| crystal | space group | case | experiment | theory | remark | volume [Å³ per atom] |
|---|---|---|---|---|---|---|
| CsK2Cu3As2 | R-3m | - | - | HSE06 | - | 26.8 |
| LiC | Immm, No. 71 | - | volume 11.99 Å³/atom (diffraction) | PBEsol | - | 11.4 |
| TaNbRuCu | P2/m | - | - | PBEsol | - | 15.0 |
| SrRh$_3$Sn$_2$ | P6mm, No. 183 | - | - | PBEsol | - | 20.0 |
| PbCaS$_2$ | R-3m, No. 166 | - | - | PBEsol+D3 | - | 24.1 |
| Ga$_2$Ge$_2$O$_7$ | Fd-3m, No. 227 | - | - | HSE06 | - | 9.5 |
| LaHfN$_2$I | P2$_1$/m, No. 11 | at 2 GPa | - | r2SCAN | - | 22.7 |
| RhPt$_2$ | P-3m1, No. 164 | - | - | r2SCAN | - | 14.8 |
| CaY$_2$Au$_3$ | P4/mmm, No. 123 | - | - | SCAN+rVV10 | - | 22.6 |
| AuInSn2 | P4mm | - | - | PET-OMAD-S (machine-learned potential) | - | 23.3 |
| Pd$_2$AlGaTe$_8$ | P-1, No. 2 | - | - | r2SCAN | doubtful: this method may have relaxed the cell to another structure than the given one | 26.2 |
| AgIn$_2$AsSe$_2$ | I-4m2, No. 119 | - | - | LDA | - | 26.6 |
| Cr2PtAu5 | I4/mmm | - | - | PBEsol | - | 16.1 |
| Rb$_5$AgSOTe | P4mm, No. 99 | - | - | r2SCAN | - | 40.5 |
| Au$_3$NbTe$_4$ | P-43m, No. 215 | -2% equibiaxial strain in (110) | - | PET-MAD-S 1.6+D3(BJ) (machine-learned potential) | - | 28.8 |
| TiPS | Immm, No. 71 | - | - | r2SCAN | - | 15.5 |